First-principles data

compound; space group; system; functional; remark; result; experiment
fergusonite YNbO4; C2/c; +2.25% uniaxial strain along [001]; PBEsol; without LO-TO splitting; highest phonon wavenumber at q = 0 (without LO–TO splitting) 788 cm-1; unstrained YNbO4 (M fergusonite (monoclinic), C2/c): highest zone-centre phonon = 815 cm⁻¹ (powder, Raman-active modes only, Raman spectroscopy)
Cd2ZnI6; P-3m1; -; GLLB-SC; -; electron effective mass m* 0.44 m_e; -
Ge2TiSnO6; P4mm; -; B3LYP; -; theoretical bandgap energy 2.66 eV; -
Li2ScTa; Pmm2; -; PBEsol; -; theoretical bandgap energy 0.00 eV; -
MgCdSSe; P3m1; +2.4% biaxial strain in the (10-10) plane, other dimensions held; PBE; -; "strain-induced change in total energy 9.270 meV/atom; mean biaxial stress (tension positive) 2.400 GPa"; -
In2PAs; P-4m2; +2% biaxial strain in the (100) plane, other dimensions held; r2SCAN+D3(BJ); -; theoretical bandgap energy 0.40 eV; -
La5YO9; R3; -; SevenNet-0 (machine-learned potential); -; compression modulus 111 GPa; -
Ca2LaTaO6; Pmm2; on the lattice of Pb2LaTaO6; PBEsol; -; "⟨d_NN⟩ 2.049 Å; mean bond length between the Ca site and its 6 nearest neighbours 2.506 Å"; -
PbSnS2; P4/mmm; on the lattice of PbSnSe2; PW91; -; compression modulus 34 GPa; -
W3MoO12; Pmm2; -4.5% biaxial strain in the (001) plane, other dimensions held; PBEsol; doubtful: the gap is so narrow that the bands may be inverted; electron effective mass m* 0.23 m_e; -
TaSe2; -; sheet; PBE; -; density of states within about 0.2 eV of the Fermi energy 0.595 states/eV per atom; -
FePd; P63/mmc; -1% biaxial strain in the (0001) plane; SevenNet-l3i5 (machine-learned potential); -; "strain-induced change in total energy 2.119 meV/atom; mean biaxial stress (tension positive) -2.521 GPa"; -
MnNbO4; Cmmm; -; PBEsol; "not the ground state; without LO-TO splitting"; highest phonon wavenumber at q = 0 (without LO–TO splitting) 739 cm-1; -
MoRuN; I-4m2; at 12 GPa; r2SCAN+rVV10; -; density of states within about 0.2 eV of the Fermi energy 0.767 states/eV per atom; -
Zr4SSe5Te2; Pm; -; PBE+D3(BJ); -; ΔH_f -1.13 eV atom⁻¹; -
In2Hf2O5Se2; I4/mmm; at 4 GPa; r²SCAN; -; density of states within about 0.4 eV of the Fermi energy 0.226 states/eV per atom; -
marcasite-type RuAs2; Pnnm; -; r²SCAN; -; compression modulus 164 GPa; -
OsTcO6; P4/mmm; -; optB88-vdW; -; mean atomic volume 13.4 Å³ per atom; -
CdBiO2Cl; P21/m; -0.5% uniaxial strain along [001]; PBE+D3(BJ); -; "lattice constant a 6.100 Å; b-axis lattice constant 4.208 Å; cell length c 7.567 Å; density 6.766 g/cm³; ⟨d_NN⟩ 2.258 Å; minimum first-shell distance around Cl 2.535 Å"; CdBiO2Cl (P21/m): a = 7.588, b = 4.14, c = 6.059 Å (293 K, powder X-ray diffraction, on the paper's own axes)
Ag2O3; Fdd2; -1% uniaxial strain along [001]; PET-MAD-S 1.6 (machine-learned potential); -; mean atomic volume 12.3 Å³ per atom; unstrained Ag2O3 (Fdd2): volume = 12.36 Å³/atom (diffraction)
Rb2AgInF6; Fm-3m; on the lattice of Cs2AgInF6; HSE06@PBE; -; theoretical minimum vertical band gap 3.706 eV; -
Ni2AsO5; I41/amd; -; r²SCAN; -; theoretical E_CBM − E_VBM over the mesh k-points only (may exceed the true E_g, taken as 0 if below 0.1 eV) 0.00 eV; -
TiN; I4/mmm; at 10 GPa; PBEsol; -; mean atomic volume 9.0 Å³ per atom; TiN (Fm-3m) at ambient pressure: volume = 9.51 Å³/atom (diffraction)
Zn2SSe; P3m1; +0.75% biaxial strain in the (0001) plane; PET-MAD-S 1.6 (machine-learned potential); -; "strain-induced change in total energy 0.996 meV/atom; mean biaxial stress (tension positive) 0.996 GPa"; -